First-principles data

According to r²SCAN, SrCaPt [Pnma] has a magnetic moment per atom of 0.00 μB/atom.
According to HSE06, GePH [P3m1] has a calculated smallest direct gap of 3.40 eV.
At the r2SCAN, of the electrons alone, at long wavelengths level, wurtzite-kesterite ZnCu2GeS4 shows a double refraction of 0.060 and a refractive index n of 2.790. As measured, ZnCu2GeS4 (I-4) has a refractive index of 2.65 (at 886 nm, variable-angle spectroscopic ellipsometry).
At the linear response in PBEsol level, BiRhMg [F-43m] shows an electron-phonon coupling constant λ of 0.52.
According to r2SCAN+rVV10, MgTiRhGa [F-43m] has a magnetic moment per atom of 0.00 μB/atom.
According to r2SCAN+U, FeNi4O5 [I4/m] has a heat of formation of -1.27 eV per atom.
At the r²SCAN level, OsCo3Sb12 [R-3] shows a ρ of 7.96 g/cm³, an energy above the lowest-energy combination of other phases of 21 meV atom⁻¹, a cohesion energy of 3.40 eV per atom and a Fermi-level density of states of 0.55 per eV per atom.
At the r2SCAN+rVV10 level, MgRb2SiSe4 [C2] shows a ρ of 3.59 g/cm³, an energy above the lowest-energy combination of other phases of 10 meV atom⁻¹ and a cohesion energy of 3.60 eV per atom.
At the r2SCAN+rVV10 level, AlBeBaI7 [P1] shows a heat of formation of -1.09 eV per atom.
At the r²SCAN level, AlCuZr [Imma] shows a maximum local magnetic moment of 0.60 μ_B, a saturation magnetic polarisation J_s of 0.25 T, a modulus of the electron spin polarization P(E_F) of 3 % and a lowest energy among non-FM spin configurations, referenced to FM of 28 meV per magnetic atom.
According to PBEsol, AlZn7 [Fm-3m] has a PBEsol (∂P/∂T)_V at room temperature of 6.66 MPa/K and a B(α_V/3)² at room temperature calculated with PBEsol of 54.1 J/(m³ K²).
At the DD-r2SCANH with spin-orbit coupling level, ThLa2O4Te [P4/mmm] shows a DD-r2SCANH minimum direct gap minus fundamental gap of 0.04 eV.
At the r²SCAN level, PbB2O3F2 [P31m] shows a mean atomic volume of 10.5 Å³/atom.
According to r²SCAN, Sn2AgLa [P4/mmm] has a mean atomic volume of 25.9 Å³/atom.
According to r²SCAN, KC2O3F3 [P1] has a mean atomic volume of 14.2 Å³/atom.
According to HSE06, Bi2PbOS3 [P4/nmm] has a calculated smallest direct gap of 0.39 eV.